LiScSn₂ (Cmcm)
functional: r2SCAN
magnetic moment per atom: 0.00 μB/atom

Cd2Sn2As3N (C2)
functional: r2SCAN
formation energy: -0.05 eV atom⁻¹

Cd4ZnS5 (R3m)
functional: G0W0@HSE06
smallest direct quasiparticle gap from G0W0 on top of HSE06: 2.72 eV
G0W0 offset of the lowest direct gap above the band gap (HSE06 starting point): 0.00 eV

TaMnGe (P6̄2m)
functional: r2SCAN
shear modulus: 94 GPa
Young's modulus of elasticity: 236 GPa

Li2MgBr4 (Cmmm)
functional: r²SCAN+rVV10
formation energy: -1.73 eV atom⁻¹

Ca₂Pb (Pnma)
functional: HSE06
calculated min. direct gap: 0.37 eV
calculated band-gap energy (incl. SOC): 0.23 eV
experiment: band gap = 0.46 eV (temperature dependence of resistivity), band gap = 0.46 eV (PbCl2 type)

Rb₃Mn₂F₇ (I4/mmm)
functional: spin-polarised G0W0@HSE06 (with r²SCAN+U's spin-orbit coupling added)
conduction-band-edge exchange splitting ΔEex (G₀W₀/HSE06 + SOC): 0.00 eV
HSE06+G0W0 band gap with spin-orbit coupling: 7.55 eV
E(lowest empty d) − E_CBM (G₀W₀/HSE06 + SOC): 2.32 eV

C₁₈H₅BO₂NSClF₁₀(1 1̄ 0) slab (P1̄)
functional: r²SCAN+rVV10
γ_surf: 0.13 J m⁻²